First-principles data

| crystal | space group | case | theory | remark | result | measured |
|---|---|---|---|---|---|---|
| NiPSe3 | C2/m | - | rVV10 | not the ground state | density of states within about 0.4 eV of the Fermi level 0.440 states/eV per atom; spin polarisation near the Fermi level 3.46 %; largest spin moment on one atom 1.040 μB | - |
| anti-CdCl2-type Cs2O | R-3m | (11-20) surface, 10.3 Å film | DFT-PBEsol | - | surface energy 0.21 J/m2 | - |
| Ag7In3 | P-1 | neutral Ag vacancy (site 4 of 4), 30-atom cell | DFT-r2SCAN | - | density of states within about 0.4 eV of the Fermi level 0.287 states/eV per atom | - |
| shortite Na<sub>2</sub>Ca<sub>2</sub>C<sub>3</sub>O<sub>9</sub> | - | - | DFT-PBEsol | - | theoretical widest gap near the Fermi level 4.891 eV; theoretical gap between filled and empty levels 4.891 eV | optical gap = 6.05 eV (powder, UV cutoff edge in diffuse reflectance) |
| Pt4Pd4Zn | I4/mmm | - | DFT (LDA) | - | density of states within about 0.2 eV of the Fermi level 1.208 states/eV per atom | - |
| monoclinic Ga<sub>2</sub>Al<sub>2</sub>P<sub>3</sub>As | Pm, No. 6 | Ga<sub>i</sub><sup>0</sup>, 32-atom host supercell, chemical potentials taken from the elemental phases | DFT-HSE06 | doubtful: it includes the strain energy of another functional's geometry | formation energy 3.94 eV | - |
| monoclinic CuAu<sub>2</sub>Te<sub>4</sub> | C2/m, No. 12 | (001) facet, 12.1 Å thick film | DFT-r2SCAN | doubtful: it includes the strain energy of another functional's geometry | surface energy 0.13 J/m2 | - |
| Rh3Ga5 | P-1 | Cd substituting for Ga (site 3 of 5), 1 in 20 | DFT-r2SCAN | - | lattice constant a 4.990 Å; lattice constant b 6.685 Å; lattice constant c 7.902 Å; mean distance from the doped site to its 8 nearest neighbours 2.755 Å; change in volume per atom 0.846 % | - |
| monoclinic InGa<sub>4</sub>Al | C2/m, No. 12 | (110) facet, 11.8 Å thick film | DFT-PBEsol | doubtful | density of states within about 0.2 eV of the Fermi level 0.378 states/eV per atom | - |
| tetragonal Ti<sub>2</sub>IrNiCu<sub>2</sub>Al<sub>2</sub> | P-4m2, No. 115 | Ni<sub>Cu</sub><sup>0</sup> (site 2 of 2), supercell of 32 atoms | DFT-HSE06 | - | density of states within about 0.4 eV of the Fermi level 0.431 states/eV per atom | - |
| rhombohedral TaNb<sub>2</sub>Co<sub>9</sub> | R-3m, No. 166 | - | MACE-MPA-0 (machine-learned potential) | - | formation energy -0.17 eV/atom | - |
| β-cobalt monoaluminide | - | Mn<sub>Al</sub>, 1 in every 16 substituted | DFT-r2SCAN | - | lattice constant a 2.829 Å; mean distance from the doped site to its 8 nearest neighbours 2.464 Å; change in volume per atom 0.612 % | - |